We ran MACE-MPA-0 (machine-learned potential) on tetragonal ZrRuSi (P4/nmm, tetragonal) and found that its cell volume per atom is 17.4 Å³/atom. When ZrRuSi (P-62m) is measured, the volume is 15.78 Å³/atom (diffraction). When Mg2HfSbO6 (R3) is calculated with SevenNet-0 (machine-learned potential), the cell volume per atom is 12.0 Å³/atom. We ran MACE-MPA-0 (machine-learned potential) on orthorhombic EuPtAl$_2$ (Cmcm, orthorhombic) and found that its cell volume per atom is 20.5 Å³/atom. When orthorhombic K$_2$SnAs$_2$ (Ibam, orthorhombic) (under uniaxial strain of +1.6% in the [010] direction) is calculated with CHGNet 0.3.0+D3(BJ) (machine-learned potential), the cell volume per atom is 31.5 Å³/atom. We ran GFN1-xTB (tight binding) on Pt8Sn (I4/mmm) and found that its cell volume per atom is 16.7 Å³/atom. We ran GGA-PBEsol on In5N2P3 (Imm2) and found that its cell volume per atom is 20.8 Å³/atom. When hexagonal IrGe (P6$_3$/mmc, hexagonal) is calculated with optB88-vdW, the cell volume per atom is 16.8 Å³/atom. As measured, IrGe (Pnma) has a volume of 15.37 Å³/atom (diffraction). When orthorhombic Lu$_3$CAs (Cmcm, orthorhombic) is calculated with BEEF-vdW, the cell volume per atom is 20.2 Å³/atom. When hexagonal Li$_6$AsBi (P-6m2, hexagonal) is calculated with WC, the cell volume per atom is 18.7 Å³/atom. When rhombohedral ordered CdS$_{0.8}$Se$_{0.2}$ (R3m, rhombohedral) ((0001)-plane biaxial strain: -0.5%) is calculated with r²SCAN, the cell volume per atom is 26.0 Å³/atom. We ran SevenNet-0 (machine-learned potential) on SmAuGe (Cmc21) (-2% biaxial strain in the (0001) plane) and found that its cell volume per atom is 22.3 Å³/atom. When tetragonal Ca$_2$LaIn$_9$ (I4/mmm, tetragonal) (I4/mmm ordered phase, 67% dissimilar pairs) is calculated with r²SCAN, the cell volume per atom is 26.2 Å³/atom. We ran PET-OMat-S (machine-learned potential) on monoclinic InGaPAs (Cm, monoclinic) and found that its cell volume per atom is 25.1 Å³/atom. When tetragonal WAl$_3$ (I4/mmm, tetragonal) is calculated with WC, the cell volume per atom is 15.0 Å³/atom. When monoclinic AgC$_5$N$_6$H$_3$ (P2$_1$/c, monoclinic) (under uniaxial strain of +2.4% in the [001] direction) is calculated with MS0, the cell volume per atom is 11.3 Å³/atom. Experimentally, unstrained AgC5N6H3 (P21/c) has a volume of 10.72 Å³/atom (273 K, diffraction). We ran rev-vdW-DF2 on monoclinic CoAlCl$_6$ (C2/c, monoclinic) and found that its cell volume per atom is 20.9 Å³/atom. When rhombohedral ordered InAs$_{0.875}$Sb$_{0.125}$ (R3, rhombohedral) (under uniaxial strain of -3% in the [11-20] direction) is calculated with SevenNet-0 (machine-learned potential), the cell volume per atom is 27.5 Å³/atom. We ran MACE-MPA-0 (machine-learned potential) on triclinic NiAg$_2$Cu$_2$Ir$_2$ (P1, triclinic) (Cm ordered phase, 82% dissimilar pairs) and found that its cell volume per atom is 14.2 Å³/atom. When rhombohedral Rh$_4$CoSi$_2$ (R-3m, rhombohedral) is calculated with r²SCAN, the cell volume per atom is 13.4 Å³/atom. We ran r2SCAN+D3(BJ) on tetragonal GeS$_2$ (P4$_2$/nmc, tetragonal) (under an applied pressure of 2 GPa) and found that its cell volume per atom is 20.9 Å³/atom. In experiments on GeS2 (I-42d) at ambient pressure, the volume is 22.88 Å³/atom (diffraction). We ran GGA-PBEsol on Ba2Lu2O5 (P4/mmm) (at 20 GPa) and found that its cell volume per atom is 14.5 Å³/atom. We ran r²SCAN on orthorhombic HfIrPd (Cmcm, orthorhombic) and found that its cell volume per atom is 16.9 Å³/atom. When trigonal TaNbS$_2$Te$_2$ (P3m1, trigonal) is calculated with rev-vdW-DF2, the cell volume per atom is 22.9 Å³/atom. We ran MACE-MPA-0 (machine-learned potential) on MnPtCoSn (F-43m) and found that its cell volume per atom is 15.3 Å³/atom. When orthorhombic Cu$_4$CdHgSn$_2$Te$_8$ (Amm2, orthorhombic) is calculated with PET-OMAD-S (machine-learned potential), the cell volume per atom is 29.6 Å³/atom. When Hf2SnSSe5 (P3m1) (-1% biaxial strain in the (0001) plane) is calculated with r2SCAN+D3(BJ), the cell volume per atom is 24.7 Å³/atom. We ran MACE-MPA-0 (machine-learned potential) on cubic HfRuRhIn (F-43m, cubic) and found that its cell volume per atom is 16.8 Å³/atom. We ran rev-vdW-DF2 on trigonal SnMo$_3$S$_2$Se$_6$ (P3m1, trigonal) and found that its cell volume per atom is 20.9 Å³/atom. We ran PET-OMat-S (machine-learned potential) on Zr3As4 (I-43d) and found that its cell volume per atom is 19.6 Å³/atom. We ran HSE06+D3 on monoclinic C$_2$H$_{12}$B$_2$N$_2$ (P2$_1$/c, monoclinic) (under an applied pressure of 4 GPa) and found that its cell volume per atom is 6.1 Å³/atom. In experiments on C2H12B2N2 (P21/c) at ambient pressure, the volume is 7.55 Å³/atom (100 K, diffraction). When monoclinic SrY$_2$Te$_4$ (P2/m, monoclinic) is calculated with GGA-PBEsol, the cell volume per atom is 35.3 Å³/atom. When orthorhombic Y$_2$HfO$_5$ (Cmcm, orthorhombic) ((001)-plane biaxial strain: -1.2%) is calculated with r²SCAN, the cell volume per atom is 15.2 Å³/atom.